DFT results

NbZrCu2 [P4mm, No. 99] / DFT-PBEsol (remark: without LO-TO splitting) / highest-frequency Γ mode without LO–TO splitting 236 cm-1
InLaYAl [F-43m, No. 216] / hybrid DFT (HSE06) (remark: without LO-TO splitting) / highest-frequency Γ mode without LO–TO splitting 212 cm-1
K2HfF4BrCl [Cm, No. 8] / DFT (r2SCAN) (remark: without LO-TO splitting) / highest-frequency Γ mode without LO–TO splitting 576 cm-1
TaVW2 [Imm2, No. 44] / DFT-PBEsol (remark: without LO-TO splitting) / highest-frequency Γ mode without LO–TO splitting 271 cm-1
Mg5Y [Cmmm] / DFT (r2SCAN) (remark: without LO-TO splitting) / highest-frequency Γ mode without LO–TO splitting 244 cm-1
Sc2S3 (scandium sesquisulfide) [R-3c, No. 167] / DFT (r2SCAN) (remark: without LO-TO splitting) / highest-frequency Γ mode without LO–TO splitting 349 cm-1
chalcopyrite CuInS2 [I-42d], +1% biaxial strain in the (001) plane / hybrid DFT (HSE06) (remark: without LO-TO splitting) / highest-frequency Γ mode without LO–TO splitting 324 cm-1; vs expt.: unstrained CuInS2 (I-42d): highest zone-centre phonon = 328 cm⁻¹ (infrared spectroscopy)
HfPdGa [P-6m2] / PBEsol+SOC (remark: without LO-TO splitting) / highest-frequency Γ mode without LO–TO splitting 233 cm-1
Pb2Sn2SSe3 [Pmm2], +1.5% uniaxial strain along [010] / PET-OMat-S (machine-learned potential) (remark: without LO-TO splitting) / highest-frequency Γ mode without LO–TO splitting 184 cm-1
Lu3C [Immm, No. 71], at the lattice parameters of Y3C / DFT (r2SCAN) (remark: without LO-TO splitting) / highest-frequency Γ mode without LO–TO splitting 385 cm-1
Cu5In [C2/m, No. 12] / DFT (r2SCAN) (remark: without LO-TO splitting) / highest-frequency Γ mode without LO–TO splitting 233 cm-1
Al3B2P3As2 [R3m], +1.5% biaxial strain in the (0001) plane, other dimensions held / MACE-MPA-0 (machine-learned potential) (remark: without LO-TO splitting) / highest-frequency Γ mode without LO–TO splitting 548 cm-1
B3PAsSb [P3m1] / DFT-PBEsol (remark: without LO-TO splitting) / highest-frequency Γ mode without LO–TO splitting 755 cm-1
CaZr2Ir2 [I4/mmm, No. 139], ε_biax = +3% in the (001) plane / DFT (r2SCAN) (remark: without LO-TO splitting) / highest-frequency Γ mode without LO–TO splitting 229 cm-1
SrCaBr2 [R-3m, No. 166], uniaxial strain ∥ [1-100]: +1.5% / DFT (r2SCAN) (remark: without LO-TO splitting) / highest-frequency Γ mode without LO–TO splitting 151 cm-1
MAX-phase V2GaC, uniaxial strain ∥ [11-20]: +2.4% / hybrid DFT (HSE06) (remark: without LO-TO splitting) / highest-frequency Γ mode without LO–TO splitting 719 cm-1
SrCaSb [I4/mmm], at 6 GPa / BEEF-vdW (remark: without LO-TO splitting) / highest-frequency Γ mode without LO–TO splitting 234 cm-1
InGaB2N4 [Amm2, No. 38], +3.6% strain along [010], no Poisson relaxation / r2SCAN+D3(BJ)-ATM (remark: without LO-TO splitting) / highest-frequency Γ mode without LO–TO splitting 925 cm-1
H (hydrogen) [Pa-3, No. 205], at 2 gigapascals / PBEsol+D3 (remark: without LO-TO splitting) / highest-frequency Γ mode without LO–TO splitting 4064 cm-1; vs expt.: H2 (P63/mmc) at ambient pressure: highest zone-centre phonon = 4150 cm⁻¹ (coherent Raman spectroscopy of the Q1(0) vibron)
FeSnF6 [R-3, No. 148] / DFT-PBEsol (remark: without LO-TO splitting) / highest-frequency Γ mode without LO–TO splitting 482 cm-1
AuZnIn [F-43m, No. 216] / SG4 (remark: without LO-TO splitting) / highest-frequency Γ mode without LO–TO splitting 148 cm-1
Cu2GaAlTe4 [I-42m, No. 121] / PET-OMAD-S+D3(BJ) (machine-learned potential) (remark: without LO-TO splitting) / highest-frequency Γ mode without LO–TO splitting 331 cm-1
SiBiSe3 [P-31m] / r2SCAN+D3(BJ) (remark: without LO-TO splitting) / highest-frequency Γ mode without LO–TO splitting 544 cm-1
NaCl-type cesium iodide / PET-OMAD-S (machine-learned potential) (remark: without LO-TO splitting) / highest-frequency Γ mode without LO–TO splitting 58 cm-1; vs expt.: CsI (Pm-3m): highest zone-centre phonon = 63.71 cm⁻¹ (measured phonon dispersion)
Zr4AgAl3 [I4/mmm] / PET-OMat-S (machine-learned potential) (remark: without LO-TO splitting) / highest-frequency Γ mode without LO–TO splitting 305 cm-1
ZnSiN2 (zinc silicon nitride) [R-3m, No. 166] / DFT (LDA) (remark: without LO-TO splitting) / highest-frequency Γ mode without LO–TO splitting 747 cm-1
K2BrI [R-3m, No. 166] / PET-OMAD-S (machine-learned potential) (remark: without LO-TO splitting) / highest-frequency Γ mode without LO–TO splitting 126 cm-1
In2Te [Cmcm, No. 63], ε_biax = +2% in the (100) plane / DFT (r2SCAN) (remark: without LO-TO splitting) / highest-frequency Γ mode without LO–TO splitting 108 cm-1
VSe (vanadium monoselenide) [P63/mmc, No. 194], ε_biax = -2.4% in the (0001) plane / hybrid DFT (HSE06) (remark: not the ground state; without LO-TO splitting) / highest-frequency Γ mode without LO–TO splitting 265 cm-1
CaIr3B [Pm-3m, No. 221] / optPBE-vdW (remark: without LO-TO splitting) / highest-frequency Γ mode without LO–TO splitting 556 cm-1
TaVSn2 [I4mm], at 3 GPa / DFT (r2SCAN) (remark: without LO-TO splitting) / highest-frequency Γ mode without LO–TO splitting 230 cm-1
Ge2Bi2O5 [P-3m1] / r2SCAN+rVV10 (remark: without LO-TO splitting) / highest-frequency Γ mode without LO–TO splitting 395 cm-1